orthorhombic YPd (Cmcm), +2.4% uniaxial deformation along [010] by MEAM (force field) → V/N 22.0 Å3/atom
monoclinic TiWGe$_{2}$Si$_{2}$ (C2) by MS-B86bl → V/N 14.5 Å3/atom
rhombohedral Zr$_{2}$BiSb (R3m), -2.25% uniaxial deformation along [0001] by r2SCAN → softest optical mode frequency at q = 0 (negative if unstable) 107.2 cm⁻¹
orthorhombic In$_{5}$P$_{4}$As (Imm2) by PET-OMAD-S (machine-learned potential) → V/N 25.9 Å3/atom
rhombohedral Ga$_{2}$PbBr$_{6}$ (R3) by r²SCAN+D3(BJ) → softest optical mode frequency at q = 0 (negative if unstable) 28.52 cm⁻¹
monoclinic Ga$_{2}$SnTe$_{4}$ (C2/m), constrained to the Ga$_{2}$GeTe$_{4}$ lattice by r2SCAN (remark: doubtful: this method may have relaxed the cell to another structure than the given one) → softest optical mode frequency at q = 0 (negative if unstable) 28.15 cm⁻¹
monoclinic AuGeAs$_{2}$ (C2/m), at a pressure of 20 GPa by BLYP → softest optical mode frequency at q = 0 (negative if unstable) 59.94 cm⁻¹
kesterite-type copper zinc tin sulfide by LDA (remark: without LO-TO splitting) → ω$_{max}$(Γ) 352 cm⁻¹; vs expt.: highest zone-centre phonon 352 cm⁻¹ (single crystal, polarised Raman scattering)